{"compound": "HfAg", "space_group": "P4/nmm", "method": "r²SCAN", "D_calc [g cm⁻³]": 12.31, "ΔE vs. competing phases [meV per atom]": -31, "cohesive energy Ec [eV atom⁻¹]": 4.73, "DOS at EF [per eV per atom]": 0.53}
{"compound": "NaOCN", "space_group": "P21/c", "method": "PBE", "incompressibility [GPa]": 25}
{"compound": "LiBr·H2O", "space_group": "P2", "method": "r2SCAN+D4", "D_calc [g cm⁻³]": 2.66, "ΔE vs. competing phases [meV per atom]": 32, "measured": "LiBr(H2O) (phase not stated): density = 2.51 g/cm³"}
{"compound": "Zn₂Fe₂S₅", "space_group": "P1", "method": "r²SCAN", "magnetization M [μB/atom]": 0.00}
{"compound": "CeMg₇NiIn", "space_group": "Immm", "method": "r²SCAN", "max. atomic moment [μ_B]": 0.90, "magnetisation μ0M [T]": 0.05, "unsigned degree of spin polarisation at EF [%]": 19}
{"compound": "rubidium hexachloroplatinate", "space_group": "Fm3̄m", "method": "r²SCAN", "electronic contribution to the dielectric constant from r2SCAN": 3.26}
{"compound": "Na₄BaTe₃", "space_group": "R3̄m", "method": "PBE", "atomic volume [Å³/atom]": 35.5}
{"compound": "nickel perrhenate", "space_group": "C2/m", "method": "r2SCAN+U+rVV10", "atomic volume [Å³/atom]": 14.2}
{"compound": "Li₈MgGe", "space_group": "C2/c", "system": "spin-paired calculation", "method": "PBE", "enthalpy of formation [eV atom⁻¹]": -0.15}
{"compound": "Ba3CeTe7", "space_group": "Imm2", "method": "HSE06", "calculated band gap Eg [eV]": 0.84}
{"compound": "AgHgF₈", "space_group": "Imm2", "method": "PBE", "magnetization M [μB/atom]": 0.10}
{"compound": "Ba₂CaPbH₂", "space_group": "Cmcm", "method": "PBE", "enthalpy of formation [eV atom⁻¹]": -0.54}
{"compound": "SiTe₄", "space_group": "R3̄m", "method": "PBE+D3", "magnetization M [μB/atom]": 0.00}
{"compound": "Be2Ti2N3", "space_group": "R-3m", "method": "r²SCAN", "D_calc [g cm⁻³]": 4.50, "ΔE vs. competing phases [meV per atom]": 108, "cohesive energy Ec [eV atom⁻¹]": 5.92, "DOS at EF [per eV per atom]": 0.20}
{"compound": "LuBiTa₂O₈", "space_group": "P2", "method": "r²SCAN", "enthalpy of formation [eV atom⁻¹]": -2.95}
{"compound": "CuIn₅Se₈", "space_group": "P4̄2m", "method": "r2SCAN+rVV10", "calculated band gap Eg [eV]": 0.48, "measured": "CuIn5Se8 (P-42m): band gap = 1.32 eV (film)"}